Computed values

Within AM05, orthorhombic PdAu3 in Fmmm, No. 69 is found to have a volume of 16 Å³/atom.

In the lab, unstrained SnS2 (P-3m1) shows a highest zone-centre phonon of 339 cm⁻¹ (single crystal, room-temperature far-infrared reflectivity). Within PET-MAD-S 1.6+D3(BJ) (machine-learned potential), 1T-SnS2 (+0.75% shear deformation between [1-100] and [0001]) (remark: without LO-TO splitting) is found to have a top optical phonon of 354 cm-1.